cubic Laves phase GdRh₂ by r²SCAN+D4 → enthalpy of formation -0.73 eV/atom; vs experiment: formation enthalpy = -196 kJ/mol, or -0.678 eV per atom (give or take 0.017, by direct synthesis calorimetry)
BaHo₂ZnO₅ [Pnma] by DFT (PBE) → enthalpy of formation -2.88 eV/atom
D022 VAl₃ [I4/mmm] by DFT (PBE) → enthalpy of formation -0.28 eV/atom; vs experiment: formation enthalpy = -111 kJ/mol (at 298 K, by calorimetry)
L12 ScAl₃ by RPBE → enthalpy of formation -0.44 eV/atom; vs experiment: formation enthalpy = -174 kJ/mol (L12 ordered cubic, 300 K)
Ni2B [I4/mcm] by vdW-DF-cx → enthalpy of formation -0.32 eV/atom; vs experiment: formation enthalpy = -63.8 kJ/mol, or -0.22 eV/atom (tetragonal, 298 K)
α-LiZnPO₄ by hybrid DFT (HSE06) → enthalpy of formation -2.27 eV/atom
ilmenite FeTiO₃ by r²SCAN+rVV10 → enthalpy of formation -2.59 eV/atom; vs experiment: formation enthalpy = -288.5 kcal/mol (ilmenite)
alpha-NbO₂ [I4₁/a] by rev-vdW-DF2 → enthalpy of formation -2.71 eV/atom; vs experiment: formation enthalpy = -796 kJ/mol (298 K, thermochemical tables)
Ba4Ag3Ge20 [Pm-3n] by RPBE → enthalpy of formation -0.25 eV/atom
ZnCo₂O₄ [Fd-3m] by rVV10 → enthalpy of formation -1.41 eV/atom
Cs₂PdSe₈ [I4₁/acd] by PBE0 → enthalpy of formation -0.60 eV/atom
scheelite-type PbWO4 [I41/a] by SCAN → enthalpy of formation -2.04 eV/atom; vs experiment: formation enthalpy = -1122 kJ/mol (298 K)
ZrCl₄ [P2/c] by DFT (r2SCAN) → enthalpy of formation -2.10 eV/atom; vs experiment: formation enthalpy = -230 kcal/mol (298 K)
Na2Zn3(SeO3)4 [C2/c] by revTPSS → enthalpy of formation -1.16 eV/atom
FeGe2 [I4/mcm] by BEEF-vdW, with its ensemble's spread → enthalpy of formation 0.00 eV/atom
CrAs [Pnma] by PBE+D3 → enthalpy of formation -0.23 eV/atom
TbScO₃ [Pnma] by DFT (PBE) → enthalpy of formation -3.52 eV/atom
SnGeS₃ [P2₁/c] by DFT (PBEsol) → enthalpy of formation -0.40 eV/atom
C15 SmRh₂ by PBE+D3 → enthalpy of formation -0.69 eV/atom; vs experiment: formation enthalpy = -0.6789 eV/atom (direct synthesis calorimetry at 1273 K)
β-BeI₂ by DFT (PBE) (remark: it relaxed far from the starting structure) → enthalpy of formation -0.57 eV/atom; vs experiment: BeI2 (phase not stated): formation enthalpy = -192.5 kJ/mol (298.15 K)
chalcopyrite CdSnP₂ by B3LYP → enthalpy of formation -0.19 eV/atom; vs experiment: formation enthalpy = -89.8 kJ/mol, or -0.233 eV/atom
PrPt [Pnma] by B3LYP → enthalpy of formation -1.42 eV/atom; vs experiment: PrPt (Cmcm): formation enthalpy = -206.9 kJ/mol (298 K, high temperature calorimetry)
tolbachite (CuCl2) [C2/m] by rev-vdW-DF2 → enthalpy of formation -0.66 eV/atom; vs experiment: formation enthalpy = -220.1 kJ/mol (298 K)
CsCl-type HoRh, geometry optimized with r2SCAN by RPA → enthalpy of formation -0.89 eV/atom; vs experiment: formation enthalpy = -174 kJ/mol, or -0.904 eV/atom (298 K, high temperature calorimetry)